DFT results

Experimentally, unstrained H2Lu (cubic fluorite, Fm-3m) has a resistivity of 9.3 μΩ cm (295 K, four-probe resistivity). r²SCAN predicts that cubic H2Lu (+0.75% biaxial strain in the (001) plane) has a room-temperature resistivity of 14 micro-ohm cm.

Measurements on SZn (F-43m) find a shear modulus of 31.5 GPa (295 K, Voigt-Reuss-Hill average of measured elastic constants), a Young's modulus of 74 GPa (polycrystal, standard CVD), a C11 of 107.9 GPa (cubic, single crystal, 298 K), a C12 of 66.6 GPa (zincblende), a C44 of 46 GPa (cubic) and a Poisson's ratio of 0.32 (polycrystal, 293 K, multispectral grade). PET-OMAD-S (machine-learned potential) gives zinc-blende SZn a VRH shear modulus G of 33.33 GPa, a VRH-averaged elastic modulus E of 87.20 GPa, a second-order elastic constant C11 of 102.4 GPa, a second-order elastic constant C12 of 62.39 GPa, a second-order elastic constant C44 of 46.96 GPa and a Poisson's ratio (Hill) of 0.308.

GGA-PBEsol gives ordered Mg0.5Cd0.5S (#156) (+1.5% uniaxial strain along [0001]) a lowest optical-branch frequency at the BZ center (negative for an imaginary mode) of 60.10 cm^-1, an average lattice thermal conductivity at 300 K of 12.49 W/(m·K), a phonon thermal conductivity κ_ph in the plane normal to c at 300 K of 13.65 W/(m·K), a lattice thermal conductivity κ_L along c at 300 K of 10.17 W/(m·K) and an average κ_L at 300 K (isotopically pure) of 12.91 W/(m·K).

LDA gives CaPt5 (#191) an electronic density of states near the Fermi level (within about 0.2 eV) of 0.578 states/eV per atom.

GGA-PBE predicts that Al3Cu (#139) has an electronic density of states near the Fermi level (within about 0.2 eV) of 0.340 states/eV per atom and an average v_F of 12.78 10⁵ m/s.

PET-OMat-S (machine-learned potential) gives rock-salt PSc (#225) a polycrystalline longitudinal sound velocity of 7.133 km/s, a polycrystalline shear wave velocity of 4.211 km/s and a Debye temperature (elastic) of 522.1 K.

When AgCl (Fm-3m) is measured, the formation enthalpy is -127 kJ/mol (cubic, 298 K). GGA-PBEsol gives chlorargyrite (AgCl) a formation energy per atom of -0.4 eV per atom.

LDA predicts that D022 Al3Hf has an electronic density of states near the Fermi level (within about 0.2 eV) of 0.308 states/eV per atom and an average v_F of 6.548 10⁵ m/s.